DFT results

| Crystal | Space group | System | Functional | Result | measured |
|---|---|---|---|---|---|
| orthorhombic SiCl2F3I | Cmce, No. 64 | 0.5 GPa | N12 | directionally averaged hole effective mass (harmonic mean) 1.407 mₑ | - |
| orthorhombic NiPdIn2 | Pmm2, No. 25 | biaxially strained by -0.5% in the (001) plane | GAM | cell volume per atom 17.2 Å³/atom | - |
| Li2LaSbTe3S | Pm | - | rVV10 | computed band gap 0.89 eV | - |
| KRuF6 | R-3 | - | DD-r²SCANH | total magnetic moment per atom 0.38 μB/atom | - |
| cubic BaSrInSbO6 | F-43m, No. 216 | - | DFT-PBEsol | computed E_g^dir 1.113 eV | - |
| AlGaP2Te4Se4 | P1 | +1% uniaxial strain along [100], other dimensions held | TASK | electron effective mass m* 0.73 mₑ | - |
| orthorhombic MgVO3 | Cmcm, No. 63 | - | AM05 | total magnetic moment per atom 0.20 μB/atom | - |
| RbBr | R3m | - | HSE06+BSE | binding energy of the lowest zero-momentum exciton 0.856 eV; lowest bright exciton energy 4.375 eV; refractive index at 589 nm including excitonic effects 1.773 | RbBr (Fm-3m): refractive index 1.53 (wavelength region 1-8 um, derived from dielectric constant) |
| trigonal Co8NiPd | P3m1, No. 156 | - | rMS-RPBEl | N(E) within ~0.2 eV of E_F 0.706 states/eV per atom; near-E_F spin polarization -58.68 %; maximum local spin moment 1.852 μ_B | - |
| S | Pnnm | - | B3LYP | computed band gap 3.54 eV | S (Fddd): band gap 2.65 eV (298 K) |
| theta-Al2Cu | I4/mcm | -2.25% uniaxial strain along [100] | PET-OMAD-S (machine-learned potential) | cell volume per atom 14.4 Å³/atom | unstrained Al2Cu (I4/mcm): volume 14.96 Å³/atom (diffraction) |
| Pd4SnSb | P4mm | - | DFT (LDA) | formation energy -0.47 eV per atom | - |
| rhombohedral PdMnO2 | R-3m, No. 166 | - | DFT (r2SCAN) | N(E) within ~0.2 eV of E_F 0.485 states/eV per atom; mean magnitude of the group velocity on the Fermi surface 3.073 10⁵ m/s; near-E_F spin polarization 43.15 %; maximum local spin moment 3.702 μ_B | - |
| trigonal Fe2Co9Pd | P3m1, No. 156 | uniaxial strain ∥ [0001]: -1% | DFT (r2SCAN) | total magnetic moment per atom 1.77 μB/atom | - |
| monoclinic Cu2InGa4 | C2/m, No. 12 | under biaxial strain of +3% in the (100) plane, other dimensions fixed | DFT (r2SCAN) | computed band gap 0.00 eV | - |
| monoclinic PtTaS2Se2 | C2/m, No. 12 | - | RPA@r²SCAN | formation energy -0.64 eV per atom | - |